DFT results

elemental rhodium (space group R$\bar{3}$m, No. 166) by DFT-r2SCAN => mean atomic volume 13.8 Å³ per atom [experiment: Rh (Fm-3m): volume 13.75 Å³/atom (diffraction)]
S3 Se3 Sn2 Ti1 (space group R3, No. 146), +2% [11$\bar{2}$0] uniaxial strain by r2SCAN+D3(BJ) => mean atomic volume 23.9 Å³ per atom
C$_{6}$H$_{12}$S$_{2}$ (space group P$\bar{1}$, No. 2), external pressure of 1.5 GPa by r2SCAN+D3(BJ) => mean atomic volume 8.8 Å³ per atom
ordered Cu$_{2}$Sn$_{0.5}$Ge$_{0.5}$Te$_{3}$ (space group Cm, No. 8), +0.5% [010] uniaxial strain by PET-OMat-S (machine-learned potential) => mean atomic volume 28.5 Å³ per atom
Ag1 Zn5 (space group Cmmm, No. 65), -2.4% isotropic strain within the (001) plane by DFT-PBEsol => mean atomic volume 14.1 Å³ per atom
Sr4SbAsBr2 (space group I-4m2) by SOGGA => mean atomic volume 33.0 Å³ per atom
Ba1 Hf1 O6 Sc2 (space group P4/mmm, No. 123) by DFT-PBEsol => mean atomic volume 12.7 Å³ per atom
Al1 Co1 Ir1 Nb1 (space group P4$_{2}$/mmc, No. 131) by DFT-PBEsol => mean atomic volume 14.1 Å³ per atom